Simulation summary

| Crystal | Symmetry | Theory | Remark | Result | expt. |
|---|---|---|---|---|---|
| BiCdO2Cl | P21/m | SCAN | - | lattice constant a 6.097 Å; lattice constant b 4.154 Å; lattice constant c 7.585 Å; cell angle β 100.83 degrees | a = 7.588, b = 4.14, c = 6.059 Å (293 K, powder X-ray diffraction, on the paper's own axes) |
| rock-salt SYb | - | revPBE+D3 | - | volume 20.4 Å³ per atom | volume 22.87 Å³/atom (diffraction) |
| spinel Cr2O4Zn | - | PBE0 | - | elastic constant C33 289 GPa; elastic constant C44 99.9 GPa; elastic constant C66 99.9 GPa | - |
| Bi2MnTe4 | R-3m, No. 166 | revPBE | it relaxed far from the starting structure | spin moment of Mn 4.33 μB | ordered moment 4.04 μB (for Mn, 10 K, neutron powder diffraction) |
| perovskite F3MgNa | Pnma, No. 62 | rev-vdW-DF2 | - | lattice constant a 5.533 Å; lattice constant b 7.699 Å; lattice constant c 5.373 Å | a = 5.481, b = 7.634, c = 5.329 Å (50 K, diffraction, on the paper's own axes) |
| åkermanite (Ca2MgO7Si2) | - | r²SCANh | - | lattice constant a 7.807 Å; lattice constant c 4.976 Å | a = 7.84, c = 5.015 Å (åkermanite) |
| SnF4 | I4/mmm | BLYP | - | formation energy -2.35 eV per atom | formation enthalpy -1188 kJ/mol, or -2.463 eV/atom (298.15 K) |
| 3R-CuInO2 | - | HSE06 hybrid DFT | - | theoretical least direct gap 2.65 eV | - |